DFT results

Q: What does HSE06 give for I substituting for Se in Mg2CuGaSe4 [I-42m] (1 in 20)?
A: The ΔE_sub is 1.80 eV.

Q: What does r²SCAN+D3(BJ)-ATM give for stannite Cu2CdGeSe4?
A: The computed max. energy gap near EF is 0.225 eV and the computed HOMO-LUMO energy gap ΔEHL is 0.193 eV.
In experiments on Cu2CdGeSe4 (I-42m), the band gap is 1.2 eV (α, stannite type).

Task: estimate the MS-PBEl result for a neutral Ni vacancy in Ni2B [Fm-3m] (24-atom cell, B-rich).
Answer: ΔEf 1.56 eV

Q: What does r²SCAN give for Cr3C2 [R-3c]?
A: The electronic DOS in a window of about ±0.2 eV centered on the Fermi energy is 1.164 states/eV per atom, the arithmetic mean of the Voigt and Reuss shear moduli is 75.70 GPa, the isotropic Young's modulus in the Voigt–Reuss–Hill (VRH) scheme is 209.6 GPa, the elastic tensor component C11 is 432.7 GPa, the elastic tensor component C12 is 212.4 GPa and the elastic tensor component C13 is 251.9 GPa.
Measurements on Cr3C2 (Pnma) find a shear modulus of 182 GPa (polycrystal, ultrasonic interferometry). Measurements on Cr3C2 (orthorhombic, Pnma) find a Young's modulus of 370 GPa.

Task: estimate the r²SCAN result for ordered In0.6Al0.4P [C2/m, No. 12].
Answer: length of lattice vector a 12.52 Å, cell parameter along the b axis 3.753 Å, unit-cell parameter c 9.262 Å, density ρ 4.865 g/cc, average nearest-neighbor distance 2.594 Å and angle between the a and c axes of the conventional cell 119.8 degrees

Q: What does MACE-MPA-0 (machine-learned potential) give for the (010) Sr2UCu2S5 surface [C2/m, No. 12] (7.8-Å-thick slab)?
A: The surface energy is 0.64 J/m^2.

Task: estimate the HISS+SOC result for the (100) surface of CsLiCu2Br4 [I222] (9.8 Å film) (remark: doubtful: it includes the strain energy of another functional's geometry).
Answer: surface energy 0.18 J/m^2

Task: estimate the HSE06 result for RuNi2Cu2Al5 [Amm2].
Answer: E_f -0.59 eV/atom

Task: estimate the PBEsol result for a (010) surface slab of YbPd2Si (~10 Å thick, outermost Pd replaced by Ag) (remark: doubtful: the average over energy may be far from the value at the Fermi level itself, and can even change the other way).
Answer: electronic DOS in a window of about ±0.2 eV centered on the Fermi energy 3.245 states/eV per atom

Task: estimate the r²SCAN result for the (100) Nb2Si surface [I4/mcm, No. 140] (12.3-Å-thick slab).
Answer: surface energy 3.10 J/m^2

Q: What does PET-OMAD-S (machine-learned potential) give for a neutral bismuth-on-calcium antisite (site 1 of 2) in Ca2SnBiO6 [R3, No. 146] (30-atom host supercell, chemical potentials taken from the elemental phases)?
A: The ΔEf is 3.27 eV.

Task: estimate the HSE06 result for a neutral oxygen vacancy (site 4 of 8) in MgGeNb2O8 [Cm, No. 8] (36 atoms/cell).
Answer: mean radial displacement of the defect's first coordination shell (positive outward) 0.032 Å and maximum host-atom displacement 0.112 Å